Relaxed structures from a DFT study of Ge (Fd-3m) with Se on 3.12% of the Ge sites (1.4×10²¹ cm⁻³); periodic array of neutral dopants, at the undoped r2SCAN lattice

They can include metastable forms, forms that only their symmetry keeps from distorting, and reference structures, such as a clean host or a free molecule. Many lattices were held, and may come from another functional.

A doped cell (Ge31Se), relaxed in r2SCAN on the undoped crystal's lattice:
{"group": "I-43m", "cell": {"a": 11.353}, "sites": [["Ge", "6b", 0, 0, 0.5], ["Ge", "8c", 0.1331, 0.1331, 0.8669], ["Ge", "24g", 0.0013, 0.2514, 0.2514], ["Ge", "24g", 0.1245, 0.3754, 0.6246], ["Se", "2a", 0, 0, 0]]}
